At the r²SCAN level, Ag2CaSi2 in I4/mmm, #139 shows a net moment of 0.00 μB/atom.

At the r2SCAN+D4 with independent particles and r2SCAN+D4's gap level, trigonal Ge2Sb2Te5 shows an electronic permittivity by independent particles of 49.63 and a spread of the onset of absorption between polarisations of 0.23 eV. In the lab, Ge2Sb2Te5 (alloy, Fm-3m) shows an electronic permittivity of 37.1 (film, FTIR reflectance and ellipsometry).

At the r2SCAN+rVV10 level, In2Mg2Pd in P4mm, #99 shows a density of 6.32 g/cm³, a cohesive energy of 3.01 eV/atom and a states at Fermi level of 0.345 per eV per atom.

At the r2SCAN+U level, NaFeO2 in Fd-3m shows a density of 4.40 g/cm³ and an energy above competing phases of 28 meV/atom. Measurements on NaFeO2 (phase not stated) find a density of 4.05 g/cm³.

At the r2SCAN+rVV10 level, AgBr6Li5 in P3m1, #156 shows an energy of formation of -1.49 eV/atom.

At the GGA-PBEsol level, CILa2 in P6_3/mmc, #194 shows a phonon-limited resistivity at 300 K of 52.6 μΩ cm.

At the r2SCAN, of the electrons alone, at long wavelengths level, AgBiO2 in P21/m shows a refractive index of 2.393 and a birefringence of 0.251.

According to GGA-PBEsol, CaLi2Pd2 in I4/mmm, #139 has a volume of 18.1 Å³/atom.

At the r²SCAN level, PdPtSn2 in P-3m1, #164 shows a phonon-limited resistivity at 300 K along the best direction in r2SCAN of 7.14 μΩ cm, a ratio of the highest to the lowest resistivity by direction in r2SCAN of 2.67, a phonon-limited resistivity at 77 K by Ziman's formula in r2SCAN of 1.85 μΩ cm, a rise of the phonon-limited resistivity with temperature at 300 K in r2SCAN of 0.35 % per K, a Drude lifetime of the electrons at 300 K of 10.4 fs and a plasma energy in r2SCAN of 7.22 eV.

At the at 0 K, r2SCAN+rVV10 level, BaO3Ti in Cmc2_1, #36 shows a largest clamped Pockels coefficient r of 26.30 pm/V, a clamped n³r in the best direction of 313.4 pm/V and a largest clamped n³r over the permittivity along the field of 2.14 pm/V.

At the AMSET (r2SCAN's bands fitted to HSE06's, with spin-orbit coupling) level, HNbS2 in P6_3/mmc, #194 (temperature: 300, bands: hse06, carriers: holes, doping: 19) shows a rate at which polar phonons scatter holes in the pure crystal at 300 K of 5.5 per ps and a Seebeck coefficient with 10¹⁹ holes per cm³ at 300 K by AMSET of 428 μV/K.

At the r2SCAN, of the electrons alone, at long wavelengths level, I3Y in R-3, #148 shows a birefringence of 0.106 and a refractive index of 2.027.